According to HSE, ZrRhPdAu (Pmmm) (+0.8% uniaxial strain along [010]) (remark: without LO-TO splitting) has a highest zone-center phonon frequency of 195 cm⁻¹.
At the GGA-PBEsol level, Ag2BaP4 (Fddd, no. 70) (remark: without LO-TO splitting) shows a highest zone-center phonon frequency of 432 cm⁻¹.
At the PET-MAD-S 1.6 (machine-learned potential) level, dihafnium silicide (I4/mcm, no. 140) (+1% uniaxial strain along [110]) (remark: without LO-TO splitting) shows a highest zone-center phonon frequency of 323 cm⁻¹.
At the GGA-PBEsol level, AlCaGaS4 (P4/nbm, no. 125) (remark: without LO-TO splitting) shows a highest zone-center phonon frequency of 487 cm⁻¹.
At the HSE level, V3Cu (Cmmm) (at 5 GPa) (remark: without LO-TO splitting) shows a highest zone-center phonon frequency of 268 cm⁻¹.
According to HSE06+D3, Br2GaI (P-1, no. 2) (at 2 GPa) (remark: without LO-TO splitting) has a highest zone-center phonon frequency of 321 cm⁻¹.
At the PET-OMAD-S (machine-learned potential) level, Mo2V5 (I4/mmm, no. 139) (at 2.5 GPa) (remark: without LO-TO splitting) shows a highest zone-center phonon frequency of 290 cm⁻¹.
According to r²SCAN, CrIn4 (Im-3m, no. 229) (remark: without LO-TO splitting) has a highest zone-center phonon frequency of 266 cm⁻¹.
According to PET-OMat-S (machine-learned potential), MgRhZr (P4/nmm, no. 129) (remark: without LO-TO splitting) has a highest zone-center phonon frequency of 293 cm⁻¹.
At the MACE-MPA-0 (machine-learned potential) level, GaNSr (P4/nmm, no. 129) (remark: without LO-TO splitting) shows a highest zone-center phonon frequency of 617 cm⁻¹.
At the vdW-DF2 level, BiCdNaSr (F-43m, no. 216) (remark: without LO-TO splitting) shows a highest zone-center phonon frequency of 105 cm⁻¹.
At the GFN1-xTB (tight binding) level, CGe7 (Amm2, no. 38) (remark: without LO-TO splitting) shows a highest zone-center phonon frequency of 378 cm⁻¹.
According to rev-vdW-DF2, PtSe6Sn2 (P-31m, no. 162) (-0.75% biaxial strain in the (0001) plane) (remark: without LO-TO splitting) has a highest zone-center phonon frequency of 230 cm⁻¹.
At the GGA-PBEsol level, TiNiCo5 (P4/mmm) (on the lattice of TiNiPt5) (remark: doubtful; without LO-TO splitting) shows a highest zone-center phonon frequency of 171 cm⁻¹.
According to r²SCAN, ordered GaAs0.5Sb0.5 (P3m1, no. 156) (remark: without LO-TO splitting) has a highest zone-center phonon frequency of 256 cm⁻¹.
According to B3LYP, AlO3Y (P2_1/m, no. 11) (remark: without LO-TO splitting) has a highest zone-center phonon frequency of 818 cm⁻¹.
At the r²SCAN level, rhombohedral potassium niobium oxide (R3m, no. 160) (remark: without LO-TO splitting) shows a highest zone-center phonon frequency of 591 cm⁻¹. Measurements on it find a highest zone-centre phonon of 600 cm⁻¹ (A1(TO) frequency).
At the optB88-vdW level, Ge4PbSn (Imm2, no. 44) (at 3 GPa) (remark: without LO-TO splitting) shows a highest zone-center phonon frequency of 249 cm⁻¹.
At the r²SCAN level, Al2As3In2P (P3m1, no. 156) (remark: without LO-TO splitting) shows a highest zone-center phonon frequency of 427 cm⁻¹.
According to GGA-PBEsol, Cs3IO (Pm-3m, no. 221) (on the lattice of Rb3OI) (remark: without LO-TO splitting) has a highest zone-center phonon frequency of 123 cm⁻¹.
At the r²SCAN level, CGeSi2 (P6_3mc, no. 186) (remark: without LO-TO splitting) shows a highest zone-center phonon frequency of 746 cm⁻¹.
At the GGA-PBEsol level, LiNbO3 (P-1) (remark: without LO-TO splitting) shows a highest zone-center phonon frequency of 770 cm⁻¹. As measured, LiNbO3 (R-3) has a highest zone-centre phonon of 738 cm⁻¹ (powder, Raman scattering).
At the GGA-PBEsol level, NiCuTe (F-43m) (at 20 GPa) (remark: without LO-TO splitting) shows a highest zone-center phonon frequency of 288 cm⁻¹.
According to MACE-MPA-0 (machine-learned potential), AlLa2Si (Amm2, no. 38) (remark: without LO-TO splitting) has a highest zone-center phonon frequency of 285 cm⁻¹.